Benchmark for YBO3 (Cmcm)

Volume
- calculated, the RPA on the volume (on r²SCAN's orbitals): 10.86 Å³/atom
- calculated, HSE06: 10.84 Å³/atom
- calculated, r2SCAN: 10.9 Å³/atom
- calculated, r²SCAN+rVV10: 10.83 Å³/atom
- measured: 10.89 Å³/atom (diffraction)
- measured: 10.89 Å³/atom (diffraction)